Calculated properties

Crystal	Symmetry	System	Theory	Remark	Result	experimental value
SiO2	Fd-3m	+1% biaxial strain in the (111) plane	PBE0@PBE	-	calculated smallest direct gap 7.883 eV	unstrained SiO2 (P42/mnm): optical gap = 8.75 eV (single crystal, 290 K, optical absorption threshold)
Au3CuSn4	Pmma	-	SevenNet-0 (machine-learned potential)	-	formation energy -0.1 eV per atom	-
NaCl-type SnAs	-	-	MACE-MPA-0 (machine-learned potential)	-	volume 24 Å³ per atom	-
Ca2CuO2Cl2	I4/mmm	+1% biaxial strain in the (001) plane	PET-OMAD-S (machine-learned potential)	-	energy relative to the unstrained cell 1.876 meV/atom; mean in-plane stress, positive in tension 1.894 GPa	-
ordered Si0.125Ge0.875	Pmm2	+1% (100) biaxial strain	GFN1-xTB (tight binding)	-	energy relative to the unstrained cell 1.782 meV/atom; mean in-plane stress, positive in tension 1.096 GPa	-
α-Zr	P63/mmc	-	MACE-MPA-0 (machine-learned potential)	-	volume 23 Å³ per atom	volume = 23.28 Å³/atom (diffraction)
Ti2TaNbRu4	P4/mmm	(001) biaxial strain, ε∥ = +2.4%, ε⊥ = 0	DFT (PBE)	doubtful	energy relative to the unstrained cell 26.29 meV/atom	-
BiSb5Se3Te6	-	nanosheet, +1.5% uniaxial strain along the shortest lattice vector	DFT (PBEsol)	-	calculated band gap 0.5 eV	-
Li2CrSe2	P-4m2	-	WC	without LO-TO splitting	highest zone-center phonon 412 cm⁻¹	-
K2ZnH2Br2	P4/mmm	-	MACE-MPA-0+D3(BJ) (machine-learned potential)	-	formation energy -0.9 eV per atom	-
InGaZnO4	R3m	uniaxial strain ∥ [11-20]: -0.5%	DFT (PBEsol)	-	energy relative to the unstrained cell 0.120 meV/atom; uniaxial stress, positive in tension -0.811 GPa	-
LiSbO2	Pmma	(001) biaxial strain, ε∥ = +3%, ε⊥ = 0	PET-OMAD-S+D3(BJ) (machine-learned potential)	doubtful: it relaxed to a cell whose proportions differ from the given one's by over 8%	energy relative to the unstrained cell 12.86 meV/atom; mean in-plane stress, positive in tension 5.421 GPa	-
MgAg2Sc	Fm-3m	-	DFT-LDA	-	density of states within about 0.2 eV of the Fermi level 0.646 states/eV per atom; mean Fermi velocity 5.317 10⁵ m/s	-
TiTaGe2Si2	C2	-	DFT (PBE)	-	lattice constant a 4.932 Å; lattice constant b 8.520 Å; lattice constant c 5.017 Å; density 7.767 g/cm³; mean distance to the nearest neighbour 2.596 Å; β of the conventional cell 119.2 °	-
wurtzite SiC	-	-1% (0001) biaxial strain	DFT (PBE)	-	static dielectric constant 10	unstrained SiC (phase not stated, 6-layer polytype): static permittivity = 9.7 (given for both 3C and 6H polytypes)
Cr2W3N5	P-6m2	-	DFT-LDA	-	density of states within about 0.2 eV of the Fermi level 0.699 states/eV per atom	-
LiAg2	Fd-3m	+2% (001) biaxial strain	DFT (PBE)	-	volume 20 Å³ per atom	-
TiTa8AlC6	P-6m2	+1.2% (0001) biaxial strain	DFT (PBEsol)	-	lattice constant a 3.140 Å; lattice constant c 24.32 Å; density 12.75 g/cm³; mean distance to the nearest neighbour 2.284 Å; shortest distance from C to its first shell of neighbours 2.166 Å; longest distance from C to its first shell of neighbours 2.243 Å	-
ordered Sn0.5Ge0.5	P63mc	-	DFT-LDA	without LO-TO splitting	highest zone-center phonon 238 cm⁻¹	-
SnSi7C8	R3m	-	r2SCAN meta-GGA	-	formation energy -0.1 eV per atom	-
WC-type NbN	P-6m2	uniaxial strain ∥ [1-100]: +3%	DFT (PBEsol)	without LO-TO splitting	highest zone-center phonon 534 cm⁻¹	-
ordered WSe1.75Te0.25	Cm	-	GFN1-xTB (tight binding)	-	hole mass (harmonic mean over directions) 1.108 m_e; shear modulus (Hill average) 48.06 GPa; Young's modulus (Hill average) 114.4 GPa; Poisson's ratio (Hill average) 0.190	-
Sc2AlN3	P-3m1	-	PET-MAD-S 1.6 (machine-learned potential)	-	volume 10 Å³ per atom	-
ZrS	P4/nmm	-0.75% (001) biaxial strain	DFT (PBEsol)	-	density of states within about 0.2 eV of the Fermi level 0.650 states/eV per atom	-
Zr8Al4CN3	P-3m1	-	r2SCAN meta-GGA	-	density 5.561 g/cm³; mean distance to the nearest neighbour 2.452 Å; lattice constant a 3.267 Å; lattice constant c 28.80 Å; mean distance from the Zr site to its 3 nearest neighbours 2.275 Å	-
La2Ni2Ga3Al	Amm2	-1.5% (010) biaxial strain	MACE-MPA-0 (machine-learned potential)	-	energy relative to the unstrained cell 4.637 meV/atom; mean in-plane stress, positive in tension -2.499 GPa	-
ordered InTe0.5S0.5	Ima2	uniaxial strain ∥ [100]: +2%	r2SCAN meta-GGA	-	lattice constant a 6.988 Å; lattice constant b 8.319 Å; lattice constant c 8.292 Å; density 5.364 g/cm³; mean distance to the nearest neighbour 2.834 Å; shortest distance from S to its first shell of neighbours 2.505 Å	-
CsScCl4	P42/nmc	-	rev-vdW-DF2	-	hole mass (harmonic mean over directions) 2.009 m_e	-
Zn2Ni3O5	R-3m	magnetic ordering: ferromagnetic	LAK	-	magnetic moment 0.6 μB per atom	-
Ba2HgFeS4	P4/mmm	+1% (110) biaxial strain	DFT (PBEsol)	-	magnetic moment 0.4 μB per atom	-
KBiHf2O6	Amm2	-0.75% (100) biaxial strain	PET-OMat-S (machine-learned potential)	-	volume 14 Å³ per atom	-
Mo3WS8	P-6m2	-	GFN1-xTB (tight binding)	doubtful: it relaxed to a cell whose proportions differ from the given one's by over 8%	hole mass (harmonic mean over directions) 0.862 m_e; shear modulus (Hill average) 27.12 GPa; Young's modulus (Hill average) 70.01 GPa; elastic constant C11 162.9 GPa; elastic constant C12 41.55 GPa	-